Crystal; Space group; System; Functional; Result; experimental value
Co5Fe3; No. 99; Ga dopant on a Co site (Ga(Co)) (site 1 of 5), 1 in every 20 substituted; DFT-r2SCAN; "density of states within about 0.4 eV of the Fermi level 0.674 states/eV per atom; spin polarisation near the Fermi level -60.07 %; net spin moment of the cell 69.59 μB; largest spin moment on one atom 3.035 μB"; -
MnAl6; Cmcm; -; AM05; density of states within about 0.4 eV of the Fermi level 0.351 states/eV per atom; -
WMo2Ru5; Fmm2; neutral W-on-Ru antisite (site 1 of 3), 32-atom cell; rev-vdW-DF2; density of states within about 0.4 eV of the Fermi level 0.924 states/eV per atom; -
ScZr2Zn3; P4/mmm; neutral Zn vacancy (next to 4 Sc and 4 Zr), 24-atom cell; mBEEF; density of states within about 0.4 eV of the Fermi level 0.797 states/eV per atom; -
Ba4Ge8In2PbPt4Sn; No. 107; -; HSEsol; "density of states within about 0.4 eV of the Fermi level 0.282 states/eV per atom; energy of mixing from Ba2Pt2InSnGe4 and Ba2Pt2InPbGe4 in the P4mm structure 0.231 meV/atom"; -
LaNiO3; No. 167; -; SOGGA; "density of states within about 0.4 eV of the Fermi level 0.372 states/eV per atom; spin polarisation near the Fermi level -24.33 %; largest spin moment on one atom 0.472 μB"; -
AlPt6Ta; No. 123; neutral Al on the Pt site (Al(Pt)) (next to 8 Pt and 4 Ta), 32 atoms/cell; DFT-HSE06; density of states within about 0.4 eV of the Fermi level 0.338 states/eV per atom; -
Cu5Pt2Zn; No. 55; -; DFT-HSE06; density of states within about 0.4 eV of the Fermi level 0.164 states/eV per atom; -
Hf2FePdCu2Al2; Pmm2; neutral Cu-on-Hf antisite, 32-atom cell; DFT-PBEsol; "density of states within about 0.4 eV of the Fermi level 0.539 states/eV per atom; net spin moment of the cell 0.000 μB; largest spin moment on one atom 1.537 μB"; -
Co2Rh; No. 227; Ir dopant on a Rh site (Ir(Rh)), 1 in every 8 substituted; DFT-HSE06; "density of states within about 0.4 eV of the Fermi level 0.410 states/eV per atom; spin polarisation near the Fermi level -47.88 %; net spin moment of the cell 38.37 μB; largest spin moment on one atom 2.236 μB"; -
CeInPd2; No. 194; -; DFT-PBEsol; "density of states within about 0.4 eV of the Fermi level 2.527 states/eV per atom; spin polarisation near the Fermi level 40.56 %; largest spin moment on one atom 0.476 μB"; ordered moment 0.11 μB (for Ce, In NMR and NQR in the antiferromagnetic state)
Al3Co2; No. 139; Cu dopant on a Co site (Cu(Co)), 1 in every 10 substituted; mBEEF; "density of states within about 0.4 eV of the Fermi level 0.228 states/eV per atom; spin polarisation near the Fermi level 16.98 %; net spin moment of the cell 7.137 μB; largest spin moment on one atom 1.020 μB"; -
A15 Mo3Si; No. 223; -; DFT (LDA); density of states within about 0.4 eV of the Fermi level 0.478 states/eV per atom; -
MnCo2Al; Fm-3m; -; DFT-HSE06; "density of states within about 0.4 eV of the Fermi level 0.438 states/eV per atom; spin polarisation near the Fermi level -40.76 %; largest spin moment on one atom 3.963 μB"; -
Hf6N2O; No. 162; neutral Hf vacancy (V(Hf)), 27 atoms/cell; DFT-HSE06; density of states within about 0.4 eV of the Fermi level 0.432 states/eV per atom; -
CdSn7O8; P4mm; -; HISS; density of states within about 0.4 eV of the Fermi level 0.098 states/eV per atom; -
HfInMn4; No. 216; -; optPBE-vdW; "density of states within about 0.4 eV of the Fermi level 1.547 states/eV per atom; spin polarisation near the Fermi level -5.30 %; largest spin moment on one atom 2.198 μB"; -
AuPd4; No. 71; -; DFT-HSE06; density of states within about 0.4 eV of the Fermi level 1.079 states/eV per atom; -
FeCoGa; I4mm; neutral Ga-on-Co antisite, 27-atom cell; DFT-r2SCAN; "density of states within about 0.4 eV of the Fermi level 0.606 states/eV per atom; spin polarisation near the Fermi level -56.17 %; net spin moment of the cell 36.38 μB; largest spin moment on one atom 2.822 μB"; -
CaGeIr2Ti; No. 119; neutral Ti on the Ca site (Ti(Ca)), 25 atoms/cell; r2SCAN+SOC; density of states within about 0.4 eV of the Fermi level 0.619 states/eV per atom; -
PPdSr; No. 198; In dopant on a Pd site (In(Pd)), 1 in every 8 substituted; DFT-r2SCAN; density of states within about 0.4 eV of the Fermi level 0.383 states/eV per atom; -
GdIn3Yb2; No. 164; -; HSE03; "density of states within about 0.4 eV of the Fermi level 0.454 states/eV per atom; spin polarisation near the Fermi level 2.73 %; largest spin moment on one atom 7.182 μB"; -
AuGeLaSr; No. 216; -; HISS; density of states within about 0.4 eV of the Fermi level 0.210 states/eV per atom; -
AsGe2Pd6; No. 157; Si dopant on a Ge site (Si(Ge)), 1 in every 12 substituted; r2SCAN+rVV10; density of states within about 0.4 eV of the Fermi level 0.249 states/eV per atom; -